DFT results

SnGeS4 (P2/m), sheet, 2 layers by r2SCAN+D3(BJ) -> ionization energy 6.76 eV
hexagonal Al$_{3}$InC$_{3}$ (P$\bar{6}$m2, #187), tin at the indium position (Sn$_\text{In}$), 1/4 substitution by GGA-PBE (remark: doubtful: it includes the strain energy of another functional's geometry) -> substitution energy 0.02 eV
8H-zinc sulphide (P6$_{3}$mc, #186), neutral vacant zinc site (Va$_\text{Zn}$) (site 3 of 4), supercell of 48 atoms, under zinc-rich conditions by PBE+D3(BJ) (remark: doubtful: it includes the strain energy of another functional's geometry) -> defect formation energy 4.06 eV
Sb2SSeTe (P21/m), freestanding sheet, 2-layer stack by PBE+D3 -> mean electron mass 0.12 m_e
PtTe$_{2}$ (platinum ditelluride), phosphorus at the tellurium position (P$_\text{Te}$) in a sheet, doped with 7.14% phosphorus by HSE (remark: doubtful) -> ionization energy 4.92 eV
(100) tetragonal RhLaSi$_{3}$ surface (I4mm, #107), 6.4 Å slab by optB88-vdW (remark: doubtful: it includes the strain energy of another functional's geometry) -> surface energy 1.25 J/m2
monoclinic SnHfS$_{3}$Se (Cm, #8) by rev-vdW-DF2 -> volume 23.6 Å³/atom
SrCa3Hg2Sn2 (P-4m2), neutral Sr-on-Ca antisite (site 2 of 3), 32-atom cell, from the pure elements by PET-OMat-S+D3(BJ) (machine-learned potential) -> defect formation energy 0.02 eV
LiAlF4 (P-43m) by AM05 -> calculated smallest direct gap 7.481 eV
cubic calcium fluoride by HSE06@PBE -> calculated widest gap near the Fermi level 9.490 eV, calculated gap between filled and empty levels 9.490 eV; vs measured: band gap = 12.0 eV
monoclinic ordered TiSi$_{0.875}$Ge$_{0.125}$ (C2/m, #12), tin at the silicon position (Sn$_\text{Si}$) (site 2 of 5), 1/14 substitution by LDA -> density of states within about 0.4 eV of the Fermi level 0.597 states/eV per atom
rhombohedral AlInSc$_{2}$N$_{4}$ (R$\bar{3}$m, #166), neutral vacant nitrogen site (Va$_\text{N}$) (next to 3 In and 3 Sc), calculated in a cell of 32 atoms by GGA-PBEsol -> calculated widest gap near the Fermi level 1.155 eV, calculated gap between filled and empty levels 0.000 eV